Task: estimate the rVV10 result for NbSSe3W (space group No. 156) (under 2 GPa).
Answer: DOS within ~0.2 eV of EF 0.487 states/eV per atom

Q: What does rVV10 give for Nb2Se4Te2Zr (space group No. 156)?
A: The DOS within ~0.2 eV of EF is 0.643 states/eV per atom, the Voigt–Reuss–Hill shear modulus is 23.07 GPa, the VRH-averaged elastic modulus E is 57.41 GPa, the c11 is 96.26 GPa, the c12 is 23.09 GPa and the c13 is 16.74 GPa.

Task: estimate the hybrid DFT (HSE06) result for FeCo2Ga (space group Fm-3m) (+0.8% biaxial strain in the (001) plane) (remark: without LO-TO splitting).
Answer: highest phonon wavenumber at q = 0 (without LO–TO splitting) 256 cm⁻¹

Q: What does DFT (r2SCAN) give for Cu2Lu2S3Se3Sr2 (space group No. 8) (+3% uniaxial strain parallel to [010])?
A: The mean atomic volume is 22.8 Å³ per atom.

Task: estimate the hybrid DFT (HSE06) result for Ag2HgO4Si (space group No. 121) (remark: doubtful).
Answer: calculated minimum direct band gap 1.453 eV

Q: What does PET-OMat-S (machine-learned potential) give for CsKP2Zn2 (space group No. 164) (remark: without LO-TO splitting)?
A: The highest phonon wavenumber at q = 0 (without LO–TO splitting) is 297 cm⁻¹.

Q: What does DFT (r2SCAN) give for CdZn3O4 (space group R3m) (remark: doubtful)?
A: The κph ∥ c at 300 K is 6.649 W/(m·K).

When unstrained HfB2 (P6/mmm) is measured, the band gap is 0 eV (a metal, no gap).
Task: estimate the DFT (r2SCAN) result for AlB2-type HfB2 (space group P6/mmm) (+1.5% biaxial strain in the (10-10) plane).
Answer: calculated band-gap energy 0.00 eV

Q: What does PET-MAD-S 1.6 (machine-learned potential) give for MgSe3Zn2 (space group No. 156)?
A: The softest optical mode frequency at q = 0 (negative if unstable) is 48.60 cm⁻¹.

Q: What does DFT (r2SCAN) give for CaTl2I4 (space group C2/m) (at 3 GPa)?
A: The mean atomic volume is 35.7 Å³ per atom.

Q: What does DFT (r2SCAN) give for Cu2In2S3Te (space group No. 5)?
A: The heat of formation is -0.56 eV atom⁻¹.

Q: What does MS-PBEl give for PbWF6 (space group Fm-3m)?
A: The heat of formation is -2.05 eV atom⁻¹.

Task: estimate the r²SCAN+D3(BJ) result for Al2STe2 (space group No. 1) (remark: doubtful: it includes the strain energy of another functional's geometry).
Answer: heat of formation -0.74 eV atom⁻¹

In the lab, O4SrTe (Pbcn) shows a volume of 15.40 Å³/atom (295 K, diffraction).
Task: estimate the DFT (PBEsol) result for O4SrTe (space group No. 13).
Answer: mean atomic volume 14.5 Å³ per atom

Task: estimate the DFT (PBEsol) result for Cl6KRb2Sc (space group No. 148).
Answer: mean electronic dielectric constant ε∞ 2.705, zero-frequency electronic refractive index (directional average) 1.645 and Δn (ne − no) 0.013

Q: What does DFT (PBEsol) give for KO2Sc (space group No. 194)?
A: The softest optical mode frequency at q = 0 (negative if unstable) is 75.91 cm⁻¹, the mean electronic dielectric constant ε∞ is 3.929, the zero-frequency electronic refractive index (directional average) is 1.982 and the Δn (ne − no) is -0.177.

Q: What does DFT (r2SCAN) give for Ba2P (space group No. 141)?
A: The DOS within ~0.2 eV of EF is 0.674 states/eV per atom, the ħω_p (directional average) is 2.004 eV, the in-plane Drude plasma frequency is 2.126 eV, the ωp ∥ c is 1.734 eV, the ⟨ρλ⟩ (orientational average) is 42.33 10⁻¹⁶ Ω m² and the product of resistivity and electron mean free path in the ab plane is 37.87 10⁻¹⁶ Ω m².

Task: estimate the DFT (r2SCAN) result for HfInMoN (space group No. 164).
Answer: DOS within ~0.2 eV of EF 0.659 states/eV per atom

Task: estimate the DFT (PBEsol) result for GeHgNa2SSe3 (space group No. 8).
Answer: mean atomic volume 25.2 Å³ per atom

Task: estimate the DFT (PBEsol) result for zinc-blende CdSe (+1% uniaxial strain parallel to [110]).
Answer: elastic strain energy 0.374 meV per atom and uniaxial stress (tension positive) 0.436 GPa

Task: estimate the PBEsol+U result for FeNdSi3 (space group No. 107).
Answer: net magnetic moment μ 0.66 μ_B/atom

Q: What does DFT (PBEsol) give for tetragonal NbO4Y (space group No. 88) (under biaxial strain of +2.4% in the (001) plane, other dimensions fixed)?
A: The static εr is 19.8.

Q: What does DFT (r2SCAN) give for AlGa2InO6 (space group No. 148) (under biaxial strain of +1.5% in the (0001) plane, other dimensions fixed)?
A: The static εr is 14.0.

Task: estimate the hybrid DFT (HSE06) result for CrF3O3Rb3 (space group No. 146) (in the unit cell of Rb3MoO3F3).
Answer: mean nearest-neighbor separation 2.110 Å and avg. NN distance at the Cr site (3 neighbors) 1.611 Å

As measured, unstrained SiC (3-layer polytype, F-43m) has a highest zone-centre phonon of 795 cm⁻¹ (Raman).
Task: estimate the DFT (PBEsol) result for SiC (space group P3m1) (+3% biaxial strain in the (11-20) plane, other dimensions held) (remark: without LO-TO splitting).
Answer: highest phonon wavenumber at q = 0 (without LO–TO splitting) 854 cm⁻¹

Task: estimate the PET-MAD-S 1.6 (machine-learned potential) result for MgPd2SrZn (space group No. 119).
Answer: heat of formation -0.61 eV atom⁻¹

Task: estimate the r²SCAN+D3(BJ) result for SeTe2 (space group No. 186) (+3% uniaxial strain parallel to [1-100]).
Answer: elastic strain energy 4.568 meV per atom and uniaxial stress (tension positive) 1.589 GPa

Q: What does DFT (PBEsol) give for K3Ag3Bi2 (space group R-3m)?
A: The Voigt–Reuss–Hill shear modulus is 10.64 GPa, the VRH-averaged elastic modulus E is 27.20 GPa, the c11 is 37.23 GPa, the c12 is 12.94 GPa and the c13 is 11.62 GPa.

Q: What does PET-MAD-S 1.6 (machine-learned potential) give for Rb2S4ScY (space group No. 164)?
A: The c44 is 25.27 GPa, the νH is 0.256, the polycrystalline longitudinal sound velocity is 4.951 km/s, the vt (polycrystal) is 2.835 km/s and the Debye temperature (elastic) is 317.0 K.

In the lab, unstrained Ga2Se3 (β, Cc) shows a band gap of 1.98 eV (300 K, electrical).
Q: What does DFT (r2SCAN) give for beta-Ga2Se3 (under biaxial strain of +1.6% in the (001) plane, other dimensions fixed)?
A: The calculated minimum direct band gap is 1.567 eV.

Task: estimate the DFT (PBEsol) result for AcO6ScSe (space group No. 149) (in the unit cell of AcScTeO6).
Answer: static εr 18.6

Q: What does rev-vdW-DF2 give for HfN2Zn (space group No. 156)?
A: The calculated band-gap energy is 2.28 eV.